Simulation summary

CdMnO2 in R-3m | r²SCAN+U | O₂ evolution overvoltage 1.11 V | reaction free energy of the OH* → O* step 1.02 eV | OH* binding free energy ΔG_OH 0.58 eV | absolute deviation of ΔG_O − ΔG_OH from 1.6 eV 0.58 eV
NaScSnN2 in P63mc | r²SCAN+rVV10 | average volume per atom 15.3 Å³/atom
BMnPt in Cmcm | r2SCAN | mass per unit volume 12.47 g/cc | ΔE vs. competing phases 110 meV/atom | atomization energy per atom 5.44 eV/atom | N(EF) 0.36 per eV per atom
Mo2S4Se3 in C2, (11-2) slab | r²SCAN+rVV10 (remark: may be polar) | γ_surf 0.71 J/m2
bixbyite alumina | BEEF-vdW | average volume per atom 9.1 Å³/atom [lab value: Al2O3 (R-3c): volume 8.47 Å³/atom (diffraction)]
spinel sodium tungstate | r²SCAN+U | formation energy -2.28 eV/atom [lab value: formation enthalpy -369 kcal/mol (298 K)]
Be2GaN4P in Pnma | HSE06 | computed minimum direct band gap 6.35 eV
strontium hexafluorogermanate (SrGeF6) in R-3 | G0W0 from r²SCAN (with r²SCAN's spin-orbit coupling added) | computed lowest direct energy gap at the G0W0 level including spin–orbit interaction 10.98 eV | computed G₀W₀+SOC gap difference Eg(direct) − Eg(fundamental) 0.00 eV
FeSc2Si in F-43m | HSE06 | computed band gap 0.39 eV
WRu2Os in Cmcm, (010) surface | r2SCAN | γ_surf 2.73 J/m2
CoPt2Zn in P4/mmm, neutral V_{Co} center, in the cobalt-rich limit | r2SCAN | formation energy E_f 1.19 eV
spinel MgSc2Se4 in Fd-3m | r2SCAN | average volume per atom 24.9 Å³/atom